First-principles data

InPS2 in R-3m, no. 166 | MACE-MPA-0 (machine-learned potential) | formation energy 0.1 eV per atom
CdClI in P2/m | MACE-MPA-0+D3(BJ) (machine-learned potential) | formation energy -1.1 eV per atom
TiCuFeAl in F-43m, no. 216 | PET-OMat-S (machine-learned potential) | longitudinal speed of sound in a polycrystal 5.780 km/s | transverse speed of sound in a polycrystal 2.993 km/s | elastic Debye temperature 423.3 K
Bi2Se2S in R3m, no. 160 | r2SCAN+rVV10 | formation energy -0.4 eV per atom
Cu3Ag in Pmmn | hybrid DFT (HSE06) | volume 14 Å³ per atom
ScInTa2O8 in P2 | DD-PBE0 | computed band gap 5.5 eV
C5H3Cl2N in Fmm2, no. 42 | GW (G0W0 from r2SCAN) | computed band gap 6.4 eV
3R-copper aluminum dioxide | DFT (r2SCAN) | volume 10 Å³ per atom [observed: volume = 10.04 Å³/atom (diffraction)]